DFT results

r2SCAN+rVV10 predicts that LaAuTeS [Pbcm] has a V/N of 25 A^3/atom.
r2SCAN predicts that Ba$_{4}$IrGa [C2/c] has a V/N of 40 A^3/atom.
r2SCAN predicts that Mn$_{2}$ZnGe [P4/mmm] has a V/N of 14 A^3/atom.
r2SCAN predicts that Cl1 Cu1 Er1 O6 Te2 [P2$_1$/c] has a V/N of 16 A^3/atom. In the lab, it shows a volume of 16.42 Å³/atom (293 K, diffraction).
r2SCAN gives CaPt$_{3}$Al$_{6}$ [P2$_{1}$/m] a V/N of 18 A^3/atom.
r2SCAN gives KPrTiO4 [P4/nmm] a V/N of 14 A^3/atom.
r2SCAN gives CaAgPdF6 [C2/c] a V/N of 15 A^3/atom.
r2SCAN+rVV10 predicts that Cs2 Li2 Se4 U1 [C2/m, monoclinic] has a V/N of 29 A^3/atom.
r2SCAN gives Ba$_{8}$ZnGe$_{2}$ [C2/m] a V/N of 43 A^3/atom.
r2SCAN+U gives RbKUF6 [P-31c] a V/N of 22 A^3/atom.
r2SCAN gives HgCr$_{2}$Se$_{3}$S [Imm2] a V/N of 22 A^3/atom.
r2SCAN+rVV10 predicts that Sr4PdAu [C2/c] has a V/N of 40 A^3/atom.
r2SCAN+rVV10 gives Cs$_{4}$SrCl$_{6}$ [R-3c] a V/N of 37 A^3/atom.
r2SCAN predicts that CoIr [P-6m2] has a V/N of 13 A^3/atom.
r2SCAN predicts that TiVMo$_{2}$ [F-43m] has a V/N of 15 A^3/atom.
r2SCAN+rVV10 predicts that BaAgNbSe4 [P21/m] has a V/N of 29 A^3/atom.